CaPtGeSi2 [#42] was studied in WC, where its density of states N(E) averaged over approximately EF ± 0.4 eV equals 0.292 states/eV per atom. ScBiS3 [R3c] (+1.6% uniaxial strain along [1-100]) was studied in r2SCAN meta-GGA (remark: without LO-TO splitting), where its highest-frequency Γ mode without LO–TO splitting equals 340 cm-1. stannite Cu2HgSnS4 (-2.4% [100] uniaxial strain, lateral dimensions fixed) was studied in r2SCAN meta-GGA, where its lowest zone-centre optic mode frequency (negative when imaginary) equals 41.30 cm-1. Within PET-OMAD-S (machine-learned potential), In2Al2PBi3 [#160] is found to have a formation energy per atom of 0.05 eV per atom. HfZr3Se6Te2 [P3m1] (+1.5% biaxial strain in the (0001) plane) was studied in DFT-LDA, where its density of states N(E) averaged over approximately EF ± 0.4 eV equals 0.245 states/eV per atom. ordered Ge0.25Si0.75 [#148] ([0001] axis strained uniaxially by +0.5%) was studied in DFT (PBEsol), where its density of states N(E) averaged over approximately EF ± 0.2 eV equals 0.129 states/eV per atom, its strain-induced change in total energy equals 0.205 meV/atom and its uniaxial stress (tension positive) equals 0.741 GPa. Within N12-SX, ordered ZnGeP1.5As0.5 [#5] is found to have an atomic volume of 20.5 Å³/atom. Within optB88-vdW, K2NiF4-type Ba2SnO4 is found to have a computed minimum vertical band gap of 2.520 eV. BaAu2Ga2 [#139] ([001] axis strained uniaxially by +2.25%) was studied in PET-OMat-S (machine-learned potential) (remark: without LO-TO splitting), where its highest-frequency Γ mode without LO–TO splitting equals 145 cm-1. Within SG4, Mg2ScNi3 [#123] is found to have a density of states N(E) averaged over approximately EF ± 0.2 eV of 0.606 states/eV per atom. Within PET-OMAD-S (machine-learned potential), BaSrAu2P2 [P-3m1] (on the lattice of BaSrAg2P2) (remark: without LO-TO splitting) is found to have a highest-frequency Γ mode without LO–TO splitting of 200 cm-1. MgHg2Se3 [#8] was studied in PET-OMat-S (machine-learned potential), where its atomic volume equals 29.4 Å³/atom. Within DFT-LDA, ordered AlAs0.5Sb0.5 [#31] (remark: doubtful: it includes the strain energy of another functional's geometry) is found to have a formation energy per atom of -0.27 eV per atom. Zr3PdAu5Al3 [Imm2] was studied in DFT-LDA, where its atomic volume equals 17.0 Å³/atom. ordered Sr0.75Ca1.25As [#5] was studied in rev-vdW-DF2, where its atomic volume equals 29.6 Å³/atom. SrMg2P2 [#164] was studied in r2SCAN meta-GGA, where its atomic volume equals 23.2 Å³/atom. cubic Si3N4 ([001] axis strained uniaxially by +2.4%) was studied in DFT-LDA, where its atomic volume equals 8.3 Å³/atom. As measured, unstrained Si3N4 (P63/m) has a volume of 10.40 Å³/atom (295 K, diffraction). MnPd5P [#123] (constrained to the MnNi5P lattice) was studied in AM05, where its net spin moment equals 0.60 μB/atom. When unstrained MnPd5P (anti-CeCoIn5-type tetragonal, P4/mmm) is measured, the saturation moment per atom is 0.5714 μB (powder, 2 K, isothermal magnetization). Zr3NbPd8 [C2/m] was studied in DFT-LDA, where its density of states N(E) averaged over approximately EF ± 0.4 eV equals 0.534 states/eV per atom. Within DFT (PBEsol), Sc2TiAl [#225] is found to have a formation energy per atom of -0.14 eV per atom. MgCdZnS3 [#1] was studied in DFT (PBEsol), where its S-wave velocity of the polycrystalline material equals 2.421 km/s and its Debye temperature from elastic constants equals 289.1 K. ordered AuGaS1.5Se0.5 [#156] (under an applied pressure of 3 GPa) was studied in r2SCAN+rVV10, where its density of states N(E) averaged over approximately EF ± 0.2 eV equals 0.303 states/eV per atom. Nb8Ni3Ru [C2/m] was studied in optB88-vdW, where its density of states N(E) averaged over approximately EF ± 0.4 eV equals 0.997 states/eV per atom. GeSn2S6 [#148] was studied in r2SCAN+rVV10 (remark: doubtful: it includes the strain energy of another functional's geometry), where its formation energy per atom equals -0.50 eV per atom. ordered Ga1.5Al1.5BSb4 [#160] was studied in r2SCAN meta-GGA (remark: without LO-TO splitting), where its highest-frequency Γ mode without LO–TO splitting equals 565 cm-1. Within optB88-vdW, Ba2CaScSb2 [#115] is found to have an atomic volume of 35.7 Å³/atom. LiCu3TiSe4 [P-43m] was studied in HSE06 hybrid DFT (remark: without LO-TO splitting), where its highest-frequency Γ mode without LO–TO splitting equals 347 cm-1. Within HSE12s, Pd3Mg [#139] is found to have a lowest zone-centre optic mode frequency (negative when imaginary) of 125.9 cm-1. Ti3MoSi2 [Fmm2] (+2% uniaxial strain along [010], other dimensions held) was studied in DFT (PBEsol) (remark: without LO-TO splitting), where its highest-frequency Γ mode without LO–TO splitting equals 459 cm-1. NbW2VC4 [#35] was studied in DFT (PBEsol), where its lowest zone-centre optic mode frequency (negative when imaginary) equals 175.4 cm-1, its electron-phonon coupling strength λ equals 0.628 and its average distance an electron travels between collisions at 300 K equals 3.014 nm. NaSr2InI2Br4 [#1] was studied in r2SCAN+D3(BJ), where its atomic volume equals 38.5 Å³/atom. ordered In0.6Al0.4P0.8Sb0.2 [#44] (+1.6% [100] uniaxial strain, lateral dimensions fixed) was studied in DFT (PBEsol) (remark: without LO-TO splitting), where its highest-frequency Γ mode without LO–TO splitting equals 393 cm-1.